[r²SCAN] Ni4CuAl5 (space group P4/mmm), (110) surface, 8.2 Å film: surface energy = 1.6 J/m2
[r2SCAN-L] MnN2W (space group P63/mmc), antimony-for-tungsten substitution, 1 of 8 replaced (remark: doubtful): total spin moment per cell = 18.7 μ_B
[HSE06] Co5FeGa4 (space group P4/mmm), (110) facet, 6.0 Å thick: net magnetization = 1.0 μB/atom
[r2SCAN+rVV10] FrPbSb (space group C2/m), tin-for-antimony substitution, 1 of 12 replaced: N(E) within ~0.4 eV of EF = 0.214 states/eV per atom
[HISS+SOC] BiSb3Se6 (space group P21/m), (010) facet, 8.0 Å thick: computed band-gap energy = 1.7 eV
[PET-OMat-S (machine-learned potential)] CuGaN2Ti4 (space group P-6m2): elastic stiffness constant C44 = 72.04 GPa, Poisson's ratio νH in the Hill approximation = 0.265, polycrystalline P-wave velocity = 6.705 km s⁻¹, shear sound speed (polycrystalline) = 3.792 km s⁻¹, elastic-constant Debye temperature TD = 535.6 K
[rigid-ion Morse (force field)] Zn2SiO4 (space group I-42m), (101) surface, 12.1 Å film: surface energy = 0.9 J/m2
[LDA] wolframite-type ScNbO4 (space group P2/c): computed minimum direct band gap = 3.508 eV [experiment: band gap 4.8 eV (monoclinic wolframite-type, powder, UV-vis diffuse reflectance)]
[PET-OMat-S (machine-learned potential)] A15 Mo3Pt (space group Pm-3n), Si substituting for Pt, 1 in 8: energy of substitution = -0.7 eV
[MACE-MPA-0 (machine-learned potential)] SrPt2In2 (space group C2/m): ΔHf = -0.7 eV/atom
[vdW-DF3-opt2] Ni2GaS3 (space group Cc), (010) surface, 16.2 Å film: work function = 5.6 eV
[r²SCAN] NbAs2 (space group C2/m), (100) surface, 4.1 Å film: surface energy = 1.1 J/m2